Calculated properties

BaLaS2F (space group P4/nmm), (100) biaxial strain, ε = -1%; HSE; computed minimum vertical band gap: 1.251 eV; E_strain: 1.637 meV per atom; mean in-plane stress σ∥ (positive = tensile): -1.010 GPa
CaIn2Se4 (space group I422); r²SCAN; computed minimum vertical band gap: 2.226 eV
Li2HfI6 (space group P-31m); rVV10; computed minimum vertical band gap: 1.981 eV
CsLiGeF6 (space group P312); HSE; computed minimum vertical band gap: 8.553 eV
Ba2AlNbO6 (space group Fm-3m), at 6 GPa; HSE; computed minimum vertical band gap: 4.529 eV
Ca3Se2Te (space group P-3m1); DD-PBE0; computed minimum vertical band gap: 3.353 eV
TiSiC2 (space group P-4m2); evGW0@r2SCAN; computed minimum vertical band gap: 0.974 eV
M'-YTaO4 (space group P2/c), +2% biaxial strain in the (100) plane; CAM-B3LYP; computed minimum vertical band gap: 9.232 eV; vs experiment: unstrained YTaO4 (C2/c): band gap = 5.0 eV (transmittance)
AgGaSeTe (space group I2_12_12_1), keeping the AgAlSeTe lattice; HSE; computed minimum vertical band gap: 1.302 eV
FrNa2AsSe4 (space group I-42m); TASK; computed minimum vertical band gap: 2.237 eV
ZrTiSnS6 (space group P3m1), -1% strain applied along the [11-20] axis; HSE06+D3(BJ); computed minimum vertical band gap: 1.198 eV; E_strain: 0.945 meV per atom; applied uniaxial stress (σ > 0 for tension): -1.491 GPa
RbSnSb (space group R3m); HSE12s; computed minimum vertical band gap: 0.677 eV
BaAgP (space group P6_3/mmc); HSE; computed minimum vertical band gap: 1.149 eV
ClF (space group P2_1/c), at 3 GPa; HSE06+D3; computed minimum vertical band gap: 3.969 eV
PbCd2S3 (space group Imm2), +1.5% strain applied along the [001] axis; HISS; computed minimum vertical band gap: 2.822 eV
InGa2N3 (space group Imm2); HSE; computed minimum vertical band gap: 1.896 eV